Hf6Al2CN (space group C2/m) by PBE -> volume 17.1 Å³ per atom
Ge2Sb2Se2S3 (space group Cm) by PBE -> volume 25.8 Å³ per atom
PtNiSi2 (space group P4mm) by PBEsol -> volume 12.9 Å³ per atom
Ga4AlAs5 (space group Imm2) by PBEsol -> volume 23.0 Å³ per atom
Ca6SnPbO2 (space group Fm-3m) by MACE-MPA-0 (machine-learned potential) -> volume 23.4 Å³ per atom
InGaAlP3 (space group C2221) by SevenNet-l3i5 (machine-learned potential) -> volume 22.7 Å³ per atom
4H-SnS2 by PET-MAD-S 1.6+D3(BJ) (machine-learned potential) -> volume 23.0 Å³ per atom
Hg2MgSTe2 (space group Imm2) by PET-MAD-S 1.6+D3(BJ) (machine-learned potential) -> volume 30.6 Å³ per atom
NbC (space group Immm) by PBE -> volume 11.4 Å³ per atom [lab value: NbC (Fm-3m): volume = 11.16 Å³/atom (diffraction)]
Ba2ZrTiO6 (space group Fm-3m) by r2SCAN -> volume 13.8 Å³ per atom
Ge9SnSi2 (space group Cm) by LDA -> volume 22.5 Å³ per atom
Ga4PN3 (space group P3m1) by PET-OMAD-S (machine-learned potential) -> volume 13.2 Å³ per atom
SnGe2SiO8 (space group Pm) by MACE-MPA-0+D3(BJ) (machine-learned potential) -> volume 9.8 Å³ per atom
xenotime-type LaPO4 by SevenNet-0 (machine-learned potential) -> volume 14.0 Å³ per atom [lab value: LaPO4 (P21/c): volume = 12.79 Å³/atom (diffraction)]
Al2Sc3N5 (space group Immm) by PET-OMat-S+D3(BJ) (machine-learned potential) -> volume 10.1 Å³ per atom
Cs4H4Se3SO16 (space group P1) by SevenNet-0 (machine-learned potential) -> volume 18.9 Å³ per atom
inverse Heusler Mn2RuSi by PBEsol (remark: doubtful) -> volume 11.8 Å³ per atom
CoAu3 (space group Pm-3m) by EAM (force field) (remark: not the ground state) -> volume 15.5 Å³ per atom
InGa2PSbAs (space group P1) by r2SCAN -> volume 25.6 Å³ per atom
OsFeNi2B4 (space group Pm) by PBE -> volume 8.5 Å³ per atom
rock-salt InN (space group Fm-3m) by PET-OMAD-S (machine-learned potential) -> volume 12.6 Å³ per atom [lab value: InN (P63mc): volume = 15.39 Å³/atom (diffraction)]
TlBi2 (space group P6/mmm) by PBE -> volume 32.7 Å³ per atom
Sr2TiSnO6 (space group I4/m) by PET-MAD-S 1.6 (machine-learned potential) -> volume 12.6 Å³ per atom
Zn3Al2Si3N8 (space group Pm) by PBEsol -> volume 10.4 Å³ per atom
InAlGa2O6 (space group Cm) by MACE-MPA-0 (machine-learned potential) -> volume 11.4 Å³ per atom
Hf4NbC3N2 (space group Imm2) by r2SCAN -> volume 11.9 Å³ per atom
Na3LiC4 (space group Pmm2) by MACE-MPA-0+D3(BJ) (machine-learned potential) -> volume 15.9 Å³ per atom
TiRh (space group R-3m) by PBEsol -> volume 14.9 Å³ per atom [lab value: TiRh (P4/mmm): volume = 14.95 Å³/atom (diffraction)]
ZrOTe (space group P2_13) by PBE -> volume 18.8 Å³ per atom
Na3Li5O4 (space group P-43m) by PBEsol+D3(BJ) -> volume 10.2 Å³ per atom
ZrTiO4 (space group Pmma) by rigid-ion Morse (force field) -> volume 13.0 Å³ per atom
Ti2TaHfSi4 (space group Pmmm) by AM05 -> volume 15.1 Å³ per atom